| compound | symmetry | system | functional | incompressibility [GPa] | experiment |
|---|---|---|---|---|---|
| CdTi2 | I4/mmm | - | GGA-PBEsol | 104 | - |
| Al2SbAs | P-4m2 | - | GGA-PBEsol | 62 | - |
| RuAl (ruthenium aluminide) | Pm-3m | on the lattice of NiAl | RPBE | 304 | unstrained RuAl (Pm-3m): bulk modulus = 208 GPa (polycrystal, experimental column of Table 8) |
| ZnMgSe2 | R-3m | - | GGA-PBE | 67 | - |
| NiAs-type titanium arsenide | - | - | PET-OMAD-S (machine-learned potential) | 117 | - |
| PdLi2O2 | Immm | -0.75% uniaxial strain along [010] | GGA-PBEsol | 101 | - |
| Sn2Cu3Pd3 | P-6m2 | - | r²SCAN | 142 | - |
| B1 calcium selenide | - | - | GGA-PBEsol | 52 | bulk modulus = 51 GPa |